Computed values

Cl9Sb2Tl3 (Pnma) was studied in r²SCAN+rVV10, where its E_form equals -1.15 eV per atom. Within DFT-r2SCAN, a neutral vacancy on the scandium sublattice (VSc) in CuPdSc2 (P4/mmm) (Sc-rich) is found to have a defect formation energy of 2.22 eV. Within DFT-r2SCAN, a neutral vacancy on the cobalt sublattice (VCo) in Co5GaMn6 (Cmmm) is found to have a change in net magnetic moment per vacancy of 0.30 Bohr magnetons. Within a fit to the RPA's screening (on r²SCAN's bands), lapieite (CuNiS3Sb) is found to have an inverse screening length of 1.28 Å⁻¹. Within RPA on RPBE's orbitals, for r²SCAN+rVV10's lowest face, BiOSc2 (P4/nmm) is found to have a RPA surface energy of 0.66 J/m2. CaAl2Ge2O8 (P-3) was studied in DFT-HSE06, where its calculated energy gap equals 5.68 eV. Hf3MnFe8 (P3m1) was studied in DFT-r2SCAN, where its volumetric mass density equals 10.23 g/cm³, its formation energy with respect to competing phases equals 18 meV per atom, its cohesive energy Ec equals 5.16 eV per atom and its density of states at the Fermi level equals 0.37 per eV per atom. CaTeO3 (P21) was studied in r²SCAN+rVV10, where its V/N equals 16.6 Å3/atom. When it is measured, the volume is 17.48 Å³/atom (diffraction). Within DFT-r2SCAN, 312 MAX phase C2SnTi3 is found to have a volumetric mass density of 5.96 g/cm³, a cohesive energy Ec of 6.30 eV per atom and a density of states at the Fermi level of 0.334 per eV per atom. Experimentally, it has a density of 5.95 g/cm³ (theoretical density from lattice parameters). Within r²SCAN+rVV10, N3SrW (C2/c) is found to have a volumetric mass density of 6.51 g/cm³, a formation energy with respect to competing phases of 141 meV per atom and a cohesive energy Ec of 5.73 eV per atom. Within DFT-r2SCAN, In2Se4Te (I4/m) is found to have a lowest formation energy of an AB + BA antisite defect pair of 2.04 eV. Within DFT-r2SCAN, beta-NiZn (Pm-3m) is found to have an E_form of -0.24 eV per atom. Within DFT-r2SCAN, Ag16Cu8O32P7Pd (P1) is found to have an E_form of -1.11 eV per atom. Within DFT-r2SCAN, ordered CuGa0.5Al0.5Se2 (P2221) is found to have a modulus of rigidity of 32 GPa and a Young's modulus of 83 GPa. Ca2IrLa (Pnma) was studied in DFT-r2SCAN, where its volumetric mass density equals 5.55 g/cm³, its formation energy with respect to competing phases equals 19 meV per atom, its cohesive energy Ec equals 4.23 eV per atom and its density of states at the Fermi level equals 0.58 per eV per atom. The (01-1) surface of Ni3Pt2 (P-1) was studied in DFT-r2SCAN, where its surface energy γ equals 1.76 J/m2. The (11-20) surface of BiScTe3 (R3m) was studied in the study of adsorption in HSE06 (starting from r²SCAN's structures), where its adsorption energy E_ads of CO calculated with the HSE06 hybrid functional equals -0.63 eV. Pt7CdGe2 (I4/mmm) was studied in DFT-r2SCAN, where its V/N equals 16.4 Å3/atom. α-AgSO4 (C2/c) was studied in r²SCAN+rVV10, where its V/N equals 12.6 Å3/atom. CaMn2F6 (P-31m) was studied in DFT-HSE06, where its calculated smallest valence-to-conduction band separation at the same k-point equals 5.06 eV. A neutral vacancy on the nitrogen sublattice (VN) in HfMg4N4 (Cmcm) (N-rich) was studied in DFT-r2SCAN, where its defect formation energy equals 4.12 eV. Within HSEsol, Mg2Ni3O8 (C2/m) is found to have a calculated smallest valence-to-conduction band separation at the same k-point of 2.83 eV, a volumetric mass density of 4.83 g/cm³ and a formation energy with respect to competing phases of 125 meV per atom. A neutral vacancy on the oxygen sublattice (VO) in O6RhSc3 (Ia-3) (O-rich) was studied in DFT-r2SCAN, where its defect formation energy equals 4.54 eV. Within DFT-r2SCAN, silver in an interstitial position (Ag(i)) in strontium aluminate (SrAl2O4) (P21) is found to have an Ag binding energy (one added atom) of -3.41 eV, a relaxation volume Ω_rel of an interstitial silver atom of 11.4 Å^3 and a Δμ_tot of the cell upon incorporation of a single Ag atom of 1 Bohr magnetons. F6GaTl (R-3) was studied in DFT-r2SCAN, where its optical dielectric constant calculated with r2SCAN equals 2.60. AgIn3Sb2Te2 (P-4m2) was studied in DFT-r2SCAN (remark: no self-trapped carrier was found), where its self-trapped hole (STH) binding energy equals 0.00 eV. Within DFT-r2SCAN, the (01-15) surface of Mg2InTaO6 (R3) (remark: may be polar) is found to have a surface energy γ of 1.60 J/m2. Within DFT-r2SCAN, Sb4Ta5 (I4/m) is found to have a degree of elongation of the equilibrium particle shape of 1.89, an equilibrium crystal shape (ECS) flatness of 1, an area fraction of the dominant facet family in the Wulff shape of 68 %, a ⟨γ⟩_Wulff of 0.967 J/m2, a formation energy ΔEf for a 5 nm crystallite of -0.026 eV per atom and a Wadell sphericity of the Wulff polyhedron of 0.84. Hf4N6Y (Cmcm) was studied in DFT-r2SCAN, where its net magnetic moment μ equals 0.00 μB per atom. A dilute Se solute in TiNbN2 (P4/mmm) was studied in DFT-r2SCAN, where its solution energy of Se on the N site equals 1.92 eV, its E_sol(Se_N) at the solubility limit equals 3.35 eV and its Se_N defect relaxation volume ΔV_rel equals 14.5 Å^3. OsAl15Bi8As8 (C2) was studied in r²SCAN+rVV10, where its E_form equals -0.14 eV per atom. Within DFT-r2SCAN, Li2BaS2 (P-3m1) is found to have an optical dielectric constant calculated with r2SCAN of 4.11.